{"compound": "In2GaP2As", "space_group": "Imm2", "system": "-0.75% biaxial strain parallel to (001)", "method": "WC", "computed smallest direct gap [eV]": 0.326}
{"compound": "CaCdPCl", "space_group": "Pmm2", "method": "HSE06", "computed smallest direct gap [eV]": 0.814}
{"compound": "KBiHf2O6", "space_group": "Amm2", "method": "HSE06@PBE", "computed smallest direct gap [eV]": 5.234}
{"compound": "GeSiO4", "space_group": "I-4m2", "system": "at the lattice parameters of SnSiO4", "method": "LDA", "computed smallest direct gap [eV]": 2.051}
{"compound": "Al2PAs", "space_group": "P3m1", "system": "+1.5% biaxial strain in the (0001) plane, other dimensions held", "method": "HSE06@PBE", "computed smallest direct gap [eV]": 2.811}
{"compound": "In4SeS3", "space_group": "Pm", "system": "+2.4% shear, axes [001] and [010]", "method": "PBEsol", "computed smallest direct gap [eV]": 1.331}
{"compound": "Ti4S4Te3Se", "system": "sheet", "method": "HSE06", "computed smallest direct gap [eV]": 0.151}
{"compound": "WMoS2Te2", "space_group": "P3m1", "system": "+1.5% biaxial strain parallel to (0001)", "method": "HSE06@PBE", "computed smallest direct gap [eV]": 1.790}
{"compound": "Al7PAs6", "space_group": "Imm2", "method": "HSE06@PBE", "computed smallest direct gap [eV]": 2.142}
{"compound": "SiSn", "space_group": "P3m1", "method": "MS2", "computed smallest direct gap [eV]": 0.550}
{"compound": "zinc-blende BaS", "expt.": "BaS (NaCl type, Fm-3m): smallest direct gap = 3.94 eV (single crystal, 2 K, direct gap at X point)", "method": "HSE03", "computed smallest direct gap [eV]": 4.163}
{"compound": "SnSe2", "space_group": "Fd-3m", "expt.": "SnSe2 (P-3m1): smallest direct gap = 1.62 eV (optical measurement)", "method": "HSE06@PBE", "computed smallest direct gap [eV]": 1.060}